DFT results

| formula | space group | case | functional | remark | result | expt. |
|---|---|---|---|---|---|---|
| Ge3SiO8 | R-3 | +0.8% uniaxial strain along [1-100] | PBEsol | - | average electron effective mass 0.20 m0 | - |
| gallium monoselenide | - | isolated sheet | r2SCAN | - | average electron effective mass 0.17 m0 | - |
| SnSi4C5 | R3m, rhombohedral | - | PBE | - | mh* (harmonic average over directions) 0.612 m0 | - |
| vacancy-ordered double perovskite cesium hexachlorotellurate(IV) | - | - | HSE06@PBE | - | calculated minimum direct energy gap 3.656 eV | - |
| Na3BrI2 | P-3m1, trigonal | +2% biaxial strain in the (0001) plane | PBE | - | relative change in the (0001) interplanar spacing -1.729 % | - |
| Mo3ReS4Se4 | Pm, monoclinic | - | PBE+D3(BJ) | - | volume per atom 18.4 Å3/atom | - |
| InGa2P3 | I-4m2, tetragonal | -1.2% uniaxial strain along [100] | MACE-MPA-0 (machine-learned potential) | - | volume per atom 22.7 Å3/atom | - |
| BiVO3 | R3m, rhombohedral | - | HSE06 | - | magnetization M 0.40 μB/atom | - |
| Mg2Cd3S4Se | Imm2, orthorhombic | - | PBEsol | - | average electron effective mass 0.29 m0 | - |
| LiLaSn2O6 | P4/mmm, tetragonal | - | MACE-MPA-0 (machine-learned potential) | - | formation energy from the elements -2.19 eV/atom | - |
| MoSSe | - | isolated sheet, +0.8% uniaxial strain in its plane, at right angles to a shortest lattice vector | PBE | doubtful | CBM depth below vacuum 4.53 eV | - |
| cubic trivanadium silicide | - | - | PET-OMat-S (machine-learned potential) | - | volume per atom 13.0 Å3/atom | volume = 13.03 Å³/atom (diffraction) |
| AgPd2Sn | Pmm2, orthorhombic | - | PBEsol | - | mass density 11.16 g/cm³; mean nearest-neighbour distance 2.799 Å; lattice constant a 4.607 Å; unit-cell parameter b 5.642 Å; c-axis lattice parameter 5.031 Å; mean Pd-site bond distance (CN = 12) 2.850 Å | - |
| HfVS4 | C2/m, monoclinic | spins ferromagnetic | SCAN | doubtful: it includes the strain energy of another functional's geometry | formation energy from the elements -1.35 eV/atom | - |
| CsTlFBr | P4mm, tetragonal | - | PET-MAD-S 1.6 (machine-learned potential) | - | lowest ω_opt(Γ) (< 0 if imaginary) 21.68 cm⁻¹ | - |
| thallium lead triiodide | Pm-3m, cubic | - | r2SCAN | - | volume per atom 49.6 Å3/atom | TlPbI3 (Cmcm): volume = 40.81 Å³/atom (diffraction) |
| Al8Te2Se3S3 | Cm, monoclinic | -2.25% biaxial strain in the (100) plane, other dimensions held | r2SCAN+D3(BJ) | - | average electron effective mass 0.48 m0 | - |
| SnSiO4 | C2, monoclinic | at 4.5 GPa | PBE | doubtful | mh* (harmonic average over directions) 6.258 m0 | - |
| TaNb2C3 | Cm, monoclinic | - | SevenNet-0 (machine-learned potential) | - | arithmetic mean of the Voigt and Reuss shear moduli 88.25 GPa; VRH-averaged elastic modulus E 241.5 GPa; ΔE relative to the C2/m ordered structure (44% unlike pairs) -0.368 meV per atom; Poisson's ratio (Hill) 0.368; longitudinal sound velocity vl (polycrystalline) 6.561 km/s; S-wave velocity of the polycrystalline material 2.997 km/s | - |
| Sn2SSe3 | - | sheet | PBEsol | - | mh* (harmonic average over directions) 0.390 m0 | - |
| As2SeTe2 | R-3m, rhombohedral | - | PBE+D4 | - | calculated band gap Eg 0.28 eV | As2SeTe2 (amorphous): optical gap = 1.2 eV (absorption gap extrapolated to 0 K) |
| titanium(III) phosphide | Fm-3m, cubic | started as C2/m | LDA (VWN) | doubtful: it includes the strain energy of another functional's geometry | energy relative to the P63/mmc phase -53.63 meV per atom | - |
| Zr4HfO10 | Immm, orthorhombic | at 6 GPa | PBEsol | - | volume per atom 10.6 Å3/atom | - |
| WMoS3Se | P3m1, trigonal | +2% biaxial strain in the (0001) plane, other dimensions held | PBE0@PBE | - | calculated band gap Eg 1.73 eV | - |
| BiNbSe4 | - | isolated sheet, +1.5% uniaxial strain in its plane, at right angles to a shortest lattice vector, other dimensions held | SevenNet-l3i5 (machine-learned potential) | - | energy difference ΔE with respect to the unstrained lattice 1.234 meV per atom; uniaxial membrane stress (negative in compression) 0.588 N/m | - |
| NbTaSi2 | Cmmm, orthorhombic | - | PBE | - | mass density 8.648 g/cm³; mean nearest-neighbour distance 2.597 Å; lattice constant a 3.567 Å; unit-cell parameter b 4.701 Å; c-axis lattice parameter 7.559 Å; mean Nb-site bond distance (CN = 12) 2.854 Å | - |
| MoTiNiAl6 | P2, monoclinic | at 7.5 GPa | CHGNet 0.3.0 (machine-learned potential) | - | volume per atom 14.3 Å3/atom | - |
| AuGaSSe | R3m, rhombohedral | - | PBE+D3(BJ) | - | mass density 7.258 g/cm³; mean nearest-neighbour distance 2.436 Å; lattice constant a 3.596 Å; c-axis lattice parameter 23.15 Å; mean Au-site bond distance (CN = 4) 2.535 Å | - |
| In2GaN3 | Imm2, orthorhombic | - | PBEsol | doubtful | formation energy from the elements -0.16 eV/atom | - |
| Cs2Pb2Cl3Br3 | P4mm | - | PBE | doubtful: it includes the strain energy of another functional's geometry | formation energy from the elements -1.49 eV/atom | - |
| Be4TeO7 | F-43m, cubic | - | MACE-MPA-0 (machine-learned potential) | - | volume per atom 9.4 Å3/atom | volume = 9.06 Å³/atom (diffraction) |
| monoclinic ZrO2 | P21/c | +1.5% biaxial strain in the (001) plane | rigid-ion Morse (force field) | - | volume per atom 12.0 Å3/atom | unstrained ZrO2 (P21/c): volume = 11.88 Å³/atom (diffraction) |